DFT results

We ran HSE on CrAu3 in Pm-3m (spins 120° spiral) and found that its theoretical band gap Eg is 0.00 eV.
When MnFe8Pd3 in Pmmm, no. 47 is calculated with PBEsol+SOC, the theoretical band gap Eg is 0.00 eV.
When Pb4Ge7C5 in Pm, no. 6 (with the lattice vectors of Sn4Ge7C5) is calculated with HSE, the theoretical band gap Eg is 0.00 eV.
When Ba2FeCoO6 in Fm-3m, no. 225 is calculated with LDA, the theoretical band gap Eg is 0.00 eV.
Experiment gives U3O8 (Amm2) a band gap of 1.89 eV (film, UV-vis spectroscopy). When U3O8 in P-31m, no. 162 ([1-100]–[11-20] shear strain: +1.8%) is calculated with HSE (remark: doubtful), the theoretical band gap Eg is 0.60 eV.
When WTa2Co in R-3m, no. 166 is calculated with MVS, the theoretical band gap Eg is 0.00 eV.
We ran RS-DDH on La2Zr2O7 pyrochlore (ε_biax = -1.2% in the (111) plane) and found that its theoretical band gap Eg is 6.17 eV.
We ran GGA-PBEsol on In5AsSb4 in R-3m (at 6 GPa) and found that its theoretical band gap Eg is 0.00 eV.
When YCr2AlO6 in R3, no. 146 (R3-ordered, unlike-pair fraction 12%) is calculated with GGA-PBEsol (remark: not the ground state), the theoretical band gap Eg is 1.16 eV.
We ran HISS on Ti2Co3Ge in P63/mmc (on the lattice of Hf2Co3Ge) and found that its theoretical band gap Eg is 0.00 eV.
We ran HSE on WRhNi2 in I4/mmm, no. 139 and found that its theoretical band gap Eg is 0.00 eV.
We ran HSE on K4CdZnSn2 in C2/m and found that its theoretical band gap Eg is 0.48 eV.
When BiY2FeO6 in R3, no. 146 is calculated with HSE (remark: not the ground state; doubtful: two programs disagree under PBEsol), the theoretical band gap Eg is 2.75 eV.
When MoSnPtTe6 in Cm, no. 8 is calculated with LDA, the theoretical band gap Eg is 0.00 eV.
When ZnLuAlS4 in I-4, no. 82 is calculated with DSH, the theoretical band gap Eg is 4.35 eV.
When ordered TiCoSi0.5Ge0.5 in Pmc21, no. 26 (Pmc21-ordered, unlike-pair fraction 67%) is calculated with HSE, the theoretical band gap Eg is 0.00 eV.
When BaSn2O5 in C2/m, no. 12 is calculated with HSE, the theoretical band gap Eg is 2.97 eV.
When CoNi2Cd in P4/mmm is calculated with LDA, the theoretical band gap Eg is 0.00 eV.
We ran HSE03 on NbPt6Ga in P4/mmm, no. 123 and found that its theoretical band gap Eg is 0.00 eV.
We ran HSE on BaVF6 in R-3, no. 148 and found that its theoretical band gap Eg is 3.19 eV.
When MnSn6 in Cmcm is calculated with mBEEF, the theoretical band gap Eg is 0.00 eV.
When TaAlCo4Mo2 in P-4m2, no. 115 is calculated with r²SCAN, the theoretical band gap Eg is 0.00 eV.
We ran HSE on LaCuO2 in P63/mmc, no. 194 and found that its theoretical band gap Eg is 3.93 eV.
We ran r2SCAN+rVV10 on Cu2ZnPbS2Se2 in Fmm2 and found that its theoretical band gap Eg is 0.00 eV.